4H-BaMnO3 (P63/mmc), transition: Néel
functional: HSE06 fit to orders
Néel temperature in the mean-field approximation from a fit to HSE06 energies of magnetic configurations: 235 K
Curie-Weiss temperature from HSE06 energy mapping: -262 K
magnon bandwidth from HSE06 energy mapping: 40 meV
spin-wave velocity v_sw from exchange constants fitted to magnetic orders in HSE06: 12.5 km/s

vanadium monoxide (#59), transition: Néel
functional: HSE06 fit to orders
Néel temperature in the mean-field approximation from a fit to HSE06 energies of magnetic configurations: 1266 K
Curie-Weiss temperature from HSE06 energy mapping: -2454 K
magnon bandwidth from HSE06 energy mapping: 240 meV
spin-wave velocity v_sw from exchange constants fitted to magnetic orders in HSE06: 65.9 km/s

V2SiO4 (#227), transition: Néel
functional: HSE06 fit to orders
Néel temperature in the mean-field approximation from a fit to HSE06 energies of magnetic configurations: 678 K
Curie-Weiss temperature from HSE06 energy mapping: -2095 K

Mg3NiO4 (Pm-3m), transition: Néel
functional: HSE06 fit to orders
Néel temperature in the mean-field approximation from a fit to HSE06 energies of magnetic configurations: 481 K
Curie-Weiss temperature from HSE06 energy mapping: -546 K
magnon bandwidth from HSE06 energy mapping: 123 meV
spin-wave velocity v_sw from exchange constants fitted to magnetic orders in HSE06: 45.0 km/s

Ba2Ag2VF12 (P-1), transition: Néel
functional: HSE06 fit to orders
Néel temperature in the mean-field approximation from a fit to HSE06 energies of magnetic configurations: 57 K
Curie-Weiss temperature from HSE06 energy mapping: -56 K
magnon bandwidth from HSE06 energy mapping: 23 meV
spin-wave velocity v_sw from exchange constants fitted to magnetic orders in HSE06: 2.8 km/s

Mn2Ca3O7 (#36), transition: Néel
functional: HSE06 fit to orders
Néel temperature in the mean-field approximation from a fit to HSE06 energies of magnetic configurations: 102 K
Curie-Weiss temperature from HSE06 energy mapping: -151 K
magnon bandwidth from HSE06 energy mapping: 20 meV
spin-wave velocity v_sw from exchange constants fitted to magnetic orders in HSE06: 7.3 km/s

hollandite-type manganese dioxide, transition: Néel
functional: HSE06 fit to orders
Néel temperature in the mean-field approximation from a fit to HSE06 energies of magnetic configurations: 111 K
Curie-Weiss temperature from HSE06 energy mapping: -59 K
magnon bandwidth from HSE06 energy mapping: 22 meV
spin-wave velocity v_sw from exchange constants fitted to magnetic orders in HSE06: 4.0 km/s
lab value: MnO2 (phase not stated): Curie-Weiss temperature -480 K

ZrVO4 (P2/c), transition: Néel
functional: HSE06 fit to orders
Néel temperature in the mean-field approximation from a fit to HSE06 energies of magnetic configurations: 9 K
Curie-Weiss temperature from HSE06 energy mapping: -6 K
magnon bandwidth from HSE06 energy mapping: 5 meV
spin-wave velocity v_sw from exchange constants fitted to magnetic orders in HSE06: 2.1 km/s

CoAs2O6 (#162), transition: Néel
functional: HSE06 fit to orders
Néel temperature in the mean-field approximation from a fit to HSE06 energies of magnetic configurations: 24 K
Curie-Weiss temperature from HSE06 energy mapping: -26 K
magnon bandwidth from HSE06 energy mapping: 4 meV
spin-wave velocity v_sw from exchange constants fitted to magnetic orders in HSE06: 2.9 km/s

MnW(PO4)2 (P21/m), transition: Néel
functional: HSE06 fit to orders
Néel temperature in the mean-field approximation from a fit to HSE06 energies of magnetic configurations: 76 K
Curie-Weiss temperature from HSE06 energy mapping: -64 K
magnon bandwidth from HSE06 energy mapping: 22 meV
spin-wave velocity v_sw from exchange constants fitted to magnetic orders in HSE06: 2.5 km/s

Mn3Li2Si2O8 (#1), transition: Néel
functional: HSE06 fit to orders
Néel temperature in the mean-field approximation from a fit to HSE06 energies of magnetic configurations: 185 K
Curie-Weiss temperature from HSE06 energy mapping: -158 K
magnon bandwidth from HSE06 energy mapping: 23 meV

Ta2MnMg2O8 (#15), transition: Néel
functional: HSE06 fit to orders
Néel temperature in the mean-field approximation from a fit to HSE06 energies of magnetic configurations: 25 K
Curie-Weiss temperature from HSE06 energy mapping: -30 K
magnon bandwidth from HSE06 energy mapping: 2 meV
spin-wave velocity v_sw from exchange constants fitted to magnetic orders in HSE06: 0.9 km/s

manganese titanate-I, transition: Néel
functional: HSE06 fit to orders
Néel temperature in the mean-field approximation from a fit to HSE06 energies of magnetic configurations: 132 K
Curie-Weiss temperature from HSE06 energy mapping: -166 K
magnon bandwidth from HSE06 energy mapping: 13 meV
spin-wave velocity v_sw from exchange constants fitted to magnetic orders in HSE06: 4.34 km/s
lab value: Curie-Weiss temperature -219 K (I, magnetic susceptibility), highest magnon energy 10.7 meV (at 2 K, by inelastic neutron scattering)

inverse trirutile WCr2O6 (#136), transition: Néel
functional: HSE06 fit to orders
Néel temperature in the mean-field approximation from a fit to HSE06 energies of magnetic configurations: 65 K
Curie-Weiss temperature from HSE06 energy mapping: -53 K
magnon bandwidth from HSE06 energy mapping: 14 meV
spin-wave velocity v_sw from exchange constants fitted to magnetic orders in HSE06: 4.6 km/s
lab value: Curie-Weiss temperature -196 K

α-copper(II) iodate, transition: Néel
functional: HSE06 fit to orders
Néel temperature in the mean-field approximation from a fit to HSE06 energies of magnetic configurations: 4 K
Curie-Weiss temperature from HSE06 energy mapping: 1 K
magnon bandwidth from HSE06 energy mapping: 4 meV
spin-wave velocity v_sw from exchange constants fitted to magnetic orders in HSE06: 1.0 km/s
lab value: Curie-Weiss temperature -2.5 K (fitted from 8 to 300 K, by magnetic susceptibility, on a powder)

V4Ti2O9 (#165), transition: Néel
functional: HSE06 fit to orders
Néel temperature in the mean-field approximation from a fit to HSE06 energies of magnetic configurations: 974 K
Curie-Weiss temperature from HSE06 energy mapping: -343 K
magnon bandwidth from HSE06 energy mapping: 218 meV
spin-wave velocity v_sw from exchange constants fitted to magnetic orders in HSE06: 17.2 km/s

Mn5O8 (#12), transition: Néel
functional: HSE06 fit to orders
Néel temperature in the mean-field approximation from a fit to HSE06 energies of magnetic configurations: 119 K
Curie-Weiss temperature from HSE06 energy mapping: 7 K
magnon bandwidth from HSE06 energy mapping: 33 meV
spin-wave velocity v_sw from exchange constants fitted to magnetic orders in HSE06: 4.0 km/s